yttrium scandium oxide Y₃ScO₆ in No. 148, vanadium-on-Y substitution, 1 in 12 by HSE06 -> theoretical widest gap near the Fermi level 3.668 eV, theoretical gap between filled and empty levels 3.668 eV, net spin moment of the cell 2 μB, largest spin moment on one atom 1.689 μB
ScPd₂In₇ intermetallic in No. 139, (100) surface, 9.0 Å film by BEEF-vdW (remark: doubtful) -> density of states within about 0.2 eV of the Fermi level 0.633 states/eV per atom
CsK2Sb in Fm-3m, (110) surface, 9.1 Å film by LAK -> theoretical smallest direct gap 0.357 eV [observed: bulk CsK2Sb (Fm-3m): band gap = 1.0 eV]
dialuminum trisulfide (Al₂S₃) in No. 12, (100) surface, 7.4 Å film by LDA -> theoretical band gap 1.3 eV [observed: bulk Al2S3 (α, P61): band gap = 4.1 eV (300 K)]
zinc mercury vanadium oxide ZnHgV₂O₇ in No. 5 by r2SCAN -> density 5.461 g/cm³, mean distance to the nearest neighbour 1.784 Å, mean distance from Zn to its 6 nearest neighbours 2.095 Å, mean distance from Hg to its 6 nearest neighbours 2.457 Å
AlSr₂GeP in No. 11, (010) surface, 4.2 Å film by HSE06 -> surface energy 0.6 J/m²
Y3NiSn5 in P-62m by PBEsol -> density of states within about 0.2 eV of the Fermi level 0.596 states/eV per atom
Zr₆CI₁₂ in No. 148, neutral Hᵢ center, 38-atom cell by HSE06 -> theoretical widest gap near the Fermi level 0.670 eV, theoretical gap between filled and empty levels 0.526 eV, net spin moment of the cell 1 μB, largest spin moment on one atom 0.105 μB
PtPd₄ intermetallic in No. 87, (110) surface, 8.7 Å film by HSE12s -> density of states within about 0.2 eV of the Fermi level 1.042 states/eV per atom
ordered Cd₀.₅Hg₀.₅Te₀.₇₅S₀.₂₅ in No. 1 by r2SCAN -> volume 33 Å³ per atom
Ca₂GeP₂ in No. 36, (100) surface, 7.6 Å film by r²SCAN+D3(BJ) -> ionization potential 3.3 eV
ordered In₀.₈Al₀.₂As₀.₂Sb₀.₈ in No. 1, Sn_{In} center (site 4 of 4), 1 in 12 by r2SCAN (remark: doubtful) -> substitution energy 1.0 eV
hafnium trisulphide (HfS₃) in No. 11 by DD-RSH-CAM+SOC -> theoretical widest gap near the Fermi level 2.241 eV, theoretical gap between filled and empty levels 2.241 eV [observed: optical gap = 2.8 eV (ZrSe3 type, optical absorption)]
SrCu₃ intermetallic, (112̄0)-cut slab, about 10 Å thick, with Au for the outermost Cu by vdW-DF2 (remark: doubtful) -> density of states within about 0.2 eV of the Fermi level 0.398 states/eV per atom
marcasite-type platinum dibismuthide, (010) surface, 10.2 Å film by r²SCAN+SOC -> theoretical band gap 0.0 eV [observed: bulk PtBi2 (phase not stated): band gap = 0 eV (a metal, no gap)]
ScPt₃Al₂ intermetallic in No. 194, neutral V_{Sc} center, 48-atom cell, from the pure elements by r²SCAN+rVV10 (remark: doubtful) -> formation energy 4.7 eV
calcium silver germanide CaAgGe₂ in No. 11 by PET-OMat-S (machine-learned potential) -> shear modulus (Hill average) 22.17 GPa, Young's modulus (Hill average) 58.52 GPa, Poisson's ratio (Hill average) 0.320, longitudinal speed of sound in a polycrystal 3.880 km/s, transverse speed of sound in a polycrystal 1.998 km/s, elastic Debye temperature 238.0 K
ordered CuNiZn₂Si₀.₅Ge₀.₅ in No. 10 by MACE-MPA-0 (machine-learned potential) -> formation energy -0.1 eV per atom
stannite-type SnCdCu₂Te₄, Ca_{Cd} center, 1 in 4 by r2SCAN -> substitution energy -1.8 eV
zinc vanadium oxide ZnVO₃ in No. 2, (001) surface, 5.0 Å film by vdW-DF-C09 -> net magnetic moment 0.2 μB per atom
LiBaBi intermetallic in No. 194 by SevenNet-0 (machine-learned potential) -> bulk modulus 32 GPa
YRhGa intermetallic in No. 62, (010) surface, 6.4 Å film by SG4 (remark: doubtful: it includes the strain energy of another functional's geometry) -> surface energy 1.5 J/m²
LaNi2Ga in P63/mmc, (10-10) surface, 7.2 Å film by r2SCAN (remark: doubtful) -> density of states within about 0.2 eV of the Fermi level 0.622 states/eV per atom
NbSrNO₂ in No. 108, (100) surface, 8.3 Å film by PBEsol -> theoretical band gap 1.7 eV [observed: bulk NbSrNO2 (alloy, I4/mcm): band gap = 1.9 eV (optical absorption edge)]
gold copper germanide Au₁₄CuGe in No. 38, neutral V_{Au} center (site 4 of 7), 32-atom cell by r²SCAN+D3(BJ) -> density of states within about 0.4 eV of the Fermi level 0.313 states/eV per atom
SrAg₃Ga₉ intermetallic in No. 2, neutral V_{Ga} center (10-fold site), 26-atom cell by PBEsol+D3(BJ) -> density of states within about 0.4 eV of the Fermi level 0.324 states/eV per atom
scandium aluminum nitride Sc₄Al₃N₇ in No. 12, Zn_{Al} center (site 1 of 2), 1 in 9 by SG4 -> theoretical widest gap near the Fermi level 0.727 eV, theoretical gap between filled and empty levels 0.000 eV
LaPd₂Ga intermetallic in No. 194 by r2SCAN -> volume 21 Å³ per atom
titanium copper sulfide Ti₃Cu₃S₈ in No. 166 by r2SCAN -> lattice constant a 7.010 Å, lattice constant c 17.45 Å
yttrium tantalum carbide Y₂Ta₂C₃ in No. 12 by HSE12s -> theoretical band gap 0.0 eV
ordered BTe₀.₅Se₀.₅S in No. 2 by HSE06+D3 (remark: doubtful) -> mean electron effective mass 1.48 electron masses
CuAlGe in F-43m, (110) surface, 6.1 Å film by r2SCAN -> surface energy 1.1 J/m²